Calculated properties

gurimite (barium orthovanadate) was studied in PBEsol, where its unit-cell edge length a equals 5.737 angstrom and its lattice constant c equals 21.169 angstrom. In the lab, Ba3V2O8 (R-3m) shows a = 5.785, c = 21.317 Å (powder X-ray diffraction).

L12-ordered CoPt₃ was studied in PBE, where its B_0 equals 231 GPa.

fluorapatite (pentacalcium fluoride triphosphate) was studied in r2SCANh, where its second-order elastic constant C33 equals 196 GPa, its second-order elastic constant C44 equals 36.3 GPa and its second-order elastic constant C66 equals 52.4 GPa. Experiment gives Ca5(PO4)3F (P63/m) a C33 of 177 GPa (fluorapatite, 298 K), a C44 of 44.3 GPa (fluorapatite, 298 K) and a C66 of 49.5 GPa (fluorapatite, single crystal, 298 K, natural crystal, ultrasonic pulse superposition).

NaCl-type lithium bromide was studied in revPBE (remark: of the electrons alone, at long wavelengths), where its real part of the refractive index equals 1.81 and its birefringence equals 0.000. Experiment gives it a refractive index of 1.784 (at 589 nm, 298 K).

Within revPBE, beta-FeB [Pnma] is found to have a B_0 of 273 GPa. Experimentally, it has a bulk modulus of 248 GPa (powder, X-ray diffraction in a diamond anvil cell to 24 GPa).

Within CAM-B3LYP, Li3N [P6/mmm] (on the r2SCAN structure) is found to have a calculated bandgap of 5.01 eV. Experimentally, Li3N (P6/mmm) has a band gap of 2.2 eV (300 K).

Within vdW-DF2, parawollastonite-type cadmium metasilicate is found to have a unit-cell edge length a of 7.131 angstrom, a b-axis length of 7.438 angstrom, a lattice constant c of 15.510 angstrom and an angle between the a and c axes of 94.70 degrees. As measured, it has a = 6.946, b = 7.256, c = 15.07 Å (on the paper's own axes).

Re₂P [Pnma, orthorhombic] was studied in LDA, where its second-order elastic constant C33 equals 553 GPa, its second-order elastic constant C44 equals 230 GPa and its second-order elastic constant C66 equals 191 GPa.

NaGe₃P₃ [Pmc2₁, orthorhombic] was studied in OFR2, where its unit-cell edge length a equals 3.612 angstrom, its b-axis length equals 8.327 angstrom and its lattice constant c equals 10.328 angstrom. As measured, it has a = 3.628, b = 8.407, c = 10.332 Å (93 K, diffraction, on the paper's own axes).

RbAg₂SbS₄ [P3₂21, trigonal] was studied in HSE06+D3, where its formation energy equals -0.47 eV/atom.

dysprosium gallium garnet (DyGG) was studied in PBE+D3 (remark: of the electrons alone, at long wavelengths), where its real part of the refractive index equals 2.04 and its birefringence equals 0.000.

γ-trigermanium tetranitride [Fd3̄m, cubic] was studied in PBE+D3, where its unit-cell edge length a equals 8.257 angstrom. In the lab, it shows a = 8.213 Å (γ, spinel).

potassium tantalum oxide [Pm3̄m, cubic] was studied in B3LYP (remark: the highest of several), where its LO(Γ) frequency equals 785 cm^-1.

silicon(IV) iodide [Pa3̄, cubic] was studied in RPBE (remark: it relaxed far from the starting structure), where its unit-cell edge length a equals 14.568 angstrom. Measurements on it find a = 11.99 Å (cubic, X-ray diffraction).

Within MS2, Ba2YCu3O7 [Pmmm] is found to have a volume per atom of 13.2 Å3/atom. Experiment gives Ba2YCu3O7 (Pmmm) a volume of 13.24 Å³/atom (diffraction).

C15 HfZn₂ was studied in r2SCAN+D3, where its net magnetic moment μ equals 0.34 μB per atom.

Within BEEF-vdW, NaCl-type lanthanum monoantimonide is found to have a calculated bandgap of 0.00 eV. When LaSb (Fm-3m) is measured, the band gap is 0 eV (NaCl type, a metal, no gap).

Within vdW-DF2, CeSn₃ [Pm3̄m, cubic] is found to have an orientation-averaged shear modulus G of 17.2 GPa, an E (polycrystalline average) of 45.1 GPa, an isotropic transverse contraction ratio of 0.314, a second-order elastic constant C11 of 57.0 GPa, a second-order elastic constant C12 of 32.1 GPa and a second-order elastic constant C13 of 32.1 GPa. Experimentally, it has a Young's modulus of 69 GPa (nanoindentation) and a C11 of 81 GPa.

Within G₀W₀@HSE06, InSb₂Se₄Br [C2/m, monoclinic] (on the r2SCAN+rVV10 structure) is found to have a calculated E_g (direct) of 1.93 eV. Experiment gives InSb2Se4Br (C2/m) a band gap of 1.35 eV (UV-vis diffuse reflectance).

Within r2SCAN0, danburite (CaSi₂B₂O₈) is found to have a formation energy of -3.06 eV/atom.

Within RPBE, K₂CuNbS₄ [Fddd, orthorhombic] is found to have a unit-cell edge length a of 5.648 angstrom, a b-axis length of 13.903 angstrom and a lattice constant c of 24.495 angstrom. Experimentally, K2CuNbS4 (Fddd) has a = 5.585, b = 13.132, c = 23.126 Å (diffraction, on the paper's own axes).

hübnerite (manganese tungsten oxide) was studied in r2SCAN, where its formation energy equals -2.29 eV/atom. Experiment gives MnWO4 (P2/c) a formation enthalpy of -1305 kJ/mol (powder, 298.15 K).

Within revTPSS, holmium(III) nitride [Fm3̄m, cubic] is found to have a volume per atom of 14.3 Å3/atom. As measured, HoN (Fm-3m) has a volume of 14.47 Å³/atom (diffraction).

Within r2SCAN, NaCl-type cerium monosulfide is found to have an orientation-averaged shear modulus G of 44.9 GPa, an E (polycrystalline average) of 112 GPa, an isotropic transverse contraction ratio of 0.251, a second-order elastic constant C11 of 196 GPa, a second-order elastic constant C12 of 14.6 GPa and a second-order elastic constant C13 of 14.6 GPa.

cuprostibite (dicopper antimonide) was studied in r2SCAN+rVV10, where its energy required to separate the solid into free neutral atoms equals 3.66 eV/atom.

Within optB86b-vdW, orthorhombic lanthanum indium oxide [Pnma, orthorhombic] is found to have a formation energy of -2.69 eV/atom.

lacunar spinel GaNb₄S₈ was studied in OFR2, where its site-resolved spin magnetic moment of Nb equals 0.00 μB.

Fe2GeO4 [Fd-3m] was studied in PBE0, where its unit-cell edge length a equals 8.420 angstrom. When Fe2GeO4 (Fd-3m) is measured, a = 8.413 Å (single crystal, single-crystal structure determination).

cubic dirubidium sulfide was studied in PBEsol, where its calculated bandgap equals 2.00 eV.

Within revPBE, BaV₂O₅(SeO₃) [Pnma, orthorhombic] (remark: it relaxed far from the starting structure) is found to have a calculated bandgap of 1.89 eV. Measurements on it find a band gap of 2.13 eV (powder, UV-vis diffuse reflectance).

Within revTPSS, Cs2Cd3Te4 [Ibam] is found to have a unit-cell edge length a of 6.730 angstrom, a b-axis length of 13.251 angstrom and a lattice constant c of 15.667 angstrom. In experiments on it, a = 6.667, b = 13.01, c = 15.39 Å (diffraction, on the paper's own axes).

Within revPBE, B2 GdRh is found to have a unit-cell edge length a of 3.487 angstrom. Experiment gives it a = 3.442 Å (CsCl type).